Computed values

1. YIr₂O₆(112̄0) slab (P3̄1m), d_slab = 7.8 Å: DFT (PBEsol) (remark: not the ground state) near-Fermi-level density of states (DOS, window half-width ≈ 0.2 eV) 0.508 states/eV per atom, DOS spin polarization near EF 1.26 %
2. NaLiTe(100) slab (P4/nmm), d_slab = 11.2 Å: WC electron affinity (EA) 2.74 eV
3. ZrNbGa (P4/nmm), (100) surface, 7.6 Å film: r2SCAN meta-GGA work function φ 3.67 eV
4. YSc2Ti3Pt3 (Amm2): r2SCAN meta-GGA near-Fermi-level density of states (DOS, window half-width ≈ 0.4 eV) 0.851 states/eV per atom, energy of mixing ΔE_mix (reference states: ScTiPt and YTiPt, both in space group P6̄2m) 4.633 meV/atom
5. Mn₂Ag₂AlS₆(110) slab (C2/m), d_slab = 9.7 Å: DFT-LDA (remark: doubtful: it includes the strain energy of another functional's geometry) surface energy γ 0.80 J/m^2
6. ScAuZnIn (F4̄3m): MVS calculated band gap 0.00 eV
7. Sc2NiAs (Amm2): r2SCAN meta-GGA near-Fermi-level density of states (DOS, window half-width ≈ 0.2 eV) 0.517 states/eV per atom, Fermi velocity averaged over the Fermi surface 3.081 10⁵ m/s
8. SrMg₃ZnO₅ (Cm): MACE-MPA-0 (machine-learned potential) elastic-constant Debye temperature TD 508.8 K
9. Fe₂AlB₂ MAB phase: TM near-Fermi-level density of states (DOS, window half-width ≈ 0.4 eV) 0.352 states/eV per atom, DOS spin polarization near EF -3.34 %, max. atomic spin moment ms 1.346 μ_B [measured: ordered moment = 1.3 μB (for Fe, 8 K, neutron powder diffraction)]
10. CoI₃ (C2/m): r2SCAN+rVV10 calculated maximum bandgap in the neighbourhood of the Fermi energy 0.878 eV, calculated HOMO-LUMO gap 0.878 eV
11. Ag7Cu (Fm-3m), neutral N interstitial, 32-atom cell, from the pure elements: r2SCAN+D3(BJ) (remark: doubtful) defect formation energy 2.78 eV
12. Y₅Ir₄Ni (P4/mmm): GAM near-Fermi-level density of states (DOS, window half-width ≈ 0.2 eV) 0.485 states/eV per atom
13. La₂Y₂Sb₃Bi (I4/mmm): HSE06 hybrid DFT (remark: doubtful: the average over energy may be far from the value at the Fermi level itself, and can even change the other way) near-Fermi-level density of states (DOS, window half-width ≈ 0.4 eV) 0.093 states/eV per atom
14. SiBiTe₃ (P3̄1m): r2SCAN+D3(BJ) cell volume per atom 33.7 Å³ per atom
15. VHf₂TaC₄(112̄0) slab (R3̄m), d_slab = 4.7 Å: HSE06 hybrid DFT calculated band gap 0.00 eV
16. Ca₃ZnIn₄N₄ (I4mm): DFT (PBEsol) (remark: doubtful: the cell and its end members may not have kept one structure) energy of mixing ΔE_mix (reference states: CaInN and ZnInN, both in space group P4/nmm) 47.97 meV/atom
17. FrK₂NbO₄(100) slab (I4̄2m), d_slab = 16.2 Å: HISS (remark: doubtful: it includes the strain energy of another functional's geometry) surface energy γ 0.34 J/m^2
18. Hf₂S (P3̄m1): r2SCAN meta-GGA K0 139 GPa
19. NbAu (Cmme): DFT (PBEsol) ΔEf -0.15 eV per atom
20. La₂Ni₃GaGe₄ (P4̄m2), neutral Ga-on-La antisite defect (Ga_La), relative to the pure elements, supercell of 30 atoms: DFT (PBEsol) defect formation energy 3.40 eV
21. Hf₂V₃Fe(101̄0) slab (P6₃/mmc), d_slab = 4.4 Å: DFT (PBEsol) work function φ 3.66 eV
22. Al2BiSbO8 (Cmmm): r2SCAN+rVV10 calculated maximum bandgap in the neighbourhood of the Fermi energy 1.249 eV, calculated HOMO-LUMO gap 1.010 eV
23. Sc₃MoN₄ (P2/c), neutral Sc-site vacancy (V_Sc) (site 2 of 3), supercell of 32 atoms: TM near-Fermi-level density of states (DOS, window half-width ≈ 0.4 eV) 0.221 states/eV per atom
24. NaScAsPO₇ (P1): HSE06+BSE ground-state direct-exciton binding energy 1.477 eV, lowest bright exciton energy 5.037 eV, index of refraction n at a wavelength of 589 nm accounting for electron-hole attraction 1.817